First-principles data

formula; space group; system; functional; remark; result; measured
Sc2Se2Te; -; sheet; BLYP; doubtful; E_vac − E_CBM 4.64 eV; -
TiO2; P42/nmc; on the lattice of ZrO2; GW (G₀W₀@PBE); -; computed min. direct gap 3.159 eV; unstrained TiO2 (anatase, I41/amd): smallest direct gap = 3.5 eV
MnNaK2F6; I4/mmm; (001) biaxial strain, ε = -1.2%; GGA-PBE; -; atomic volume 14.9 A^3/atom; -
4H-GeC; P63mc; +2% biaxial strain in the (0001) plane; GGA-PBEsol; -; effective mass of electrons 0.36 mₑ; -
germanium nitride (Ge3N4); I-43d; -; r2SCAN+D3(BJ)-ATM; -; enthalpy of formation -0.15 eV/atom; Ge3N4 (phase not stated): formation enthalpy = -65.3 kJ/mol, or -0.0967 eV/atom (298 K)
AuInO; P-42m; -; r²SCAN; -; lowest zone-center optical phonon frequency (negative if imaginary) -63.64 cm-1; -
copper(II) chloride (CuCl2); -; two-dimensional structure, in-plane uniaxial ε = +1.5%, ⊥ shortest lattice translation; r²SCAN; doubtful; E_vac − E_CBM 6.28 eV; -
PdNi; Pm-3m; -; MEAM (force field); without LO-TO splitting; maximum zone-center phonon frequency (no LO-TO splitting) 274 cm-1; -
Pd3IrSi4; Pm; uniaxial strain ∥ [001]: +1.5%; MACE-MPA-0 (machine-learned potential); -; "elastic strain energy 1.322 meV/atom; applied uniaxial stress (σ > 0 for tension) 1.907 GPa"; -
wolframite nickel tungstate; -; uniaxial strain ∥ [001]: +1.5%; GGA-PBEsol; -; net magnetization 0.33 μB per atom; -
thortveitite (Sc2Si2O7); C2/m; -2% biaxial strain in the (001) plane; rigid-ion Morse (force field); -; "elastic strain energy 7.257 meV/atom; avg. in-plane stress (+ = tension) -5.134 GPa"; -
magnesium metastannate (MgSnO3); R32; -; SevenNet-l3i5 (machine-learned potential); -; enthalpy of formation -2.06 eV/atom; -
ordered Sn0.25Si0.75; P-3m1; (10-10) biaxial strain, ε = -1.5%; GFN1-xTB (tight binding); -; "elastic strain energy 4.725 meV/atom; avg. in-plane stress (+ = tension) -2.156 GPa"; -
ordered Si1.5Ge1.5N4; Pm; -; PBE0@PBE; -; computed min. direct gap 5.400 eV; -
La2Sb; I4/mmm; with the lattice vectors of Ca2Sb; vdW-DF2; -; computed electronic band gap 0.00 eV; unstrained La2Sb (I4/mmm): band gap = 0 eV (a metal, no gap)
ordered In0.5Al0.5As0.5Sb0.5; P3m1; +1.5% biaxial strain parallel to (10-10), zero out-of-plane strain; DFT-LDA; -; lowest zone-center optical phonon frequency (negative if imaginary) 46.28 cm-1; -
W2Ta; I4/mmm; -; GGA-PBEsol; -; "in-plane ρ0 × λ (⊥ c) 9.190 10⁻¹⁶ Ω m²; ρλ along the c-axis 10.37 10⁻¹⁶ Ω m²"; -
MnGa2O4; Fd-3m; -; SevenNet-l3i5 (machine-learned potential); -; atomic volume 11.3 A^3/atom; -
SnMn3; P63/mmc; (0001) biaxial strain, ε = +1%; LAK; doubtful; "density of states within about 0.2 eV of the Fermi energy 0.682 states/eV per atom; spin polarization ratio near the Fermi energy -24.82 %"; -
cubic lead zirconate; -; -; PET-OMat-S (machine-learned potential); -; atomic volume 14.7 A^3/atom; PbZrO3 (Pbam): volume = 14.27 Å³/atom (100 K, diffraction)
MnNbB4; Pmmm; -; GGA-PBEsol; -; enthalpy of formation -0.51 eV/atom; -
TiWO4; Cmmm; uniaxial strain ∥ [001]: +3%; GGA-PBE; -; computed electronic band gap 0.00 eV; -
WMo2SnSe8; P-6m2; -; PBE+D3(BJ); -; density of states within about 0.4 eV of the Fermi energy 0.198 states/eV per atom; -
ordered HgS0.5Se0.25Te0.25; P3m1; ordered, space group P3m1, 10% unlike pairs; GGA-PBE; doubtful: it includes the strain energy of another functional's geometry; enthalpy of formation -0.16 eV/atom; -
LiCuF2; P4/mmm; -; PBE+D3(BJ); -; atomic volume 10.5 A^3/atom; -
SnTiPb2O6; I4mm; -; r²SCAN; -; effective mass of electrons 0.33 mₑ; -
ordered Mg0.5Zn0.5O; Pmc21; uniaxial strain ∥ [100]: +1.6%; DFT-LDA; -; atomic volume 11.7 A^3/atom; -
NiPt2Fe; P4/mmm; (110) biaxial strain, ε = +1%; MACE-MPA-0 (machine-learned potential); -; atomic volume 14.0 A^3/atom; -
Cd3MgSn2O8; Pm; +1% biaxial strain in the (100) plane; SevenNet-l3i5 (machine-learned potential); -; atomic volume 12.9 A^3/atom; -
Mo2S2SeTe; P3m1; -; HSE; -; computed min. direct gap 1.584 eV; -
CSi3; P21/m; -; r²SCAN; -; "calculated density 2.640 g/cm3; average nearest-neighbour interatomic distance 1.998 Å; unit cell dimension a 6.079 Å; b-axis length 3.498 Å; c lattice constant 11.39 Å; angle β between the conventional lattice vectors a and c 91.35 degrees"; -
In3GaS6; R3; +1.5% biaxial strain in the (0001) plane; GGA-PBEsol; -; computed min. direct gap 0.524 eV; -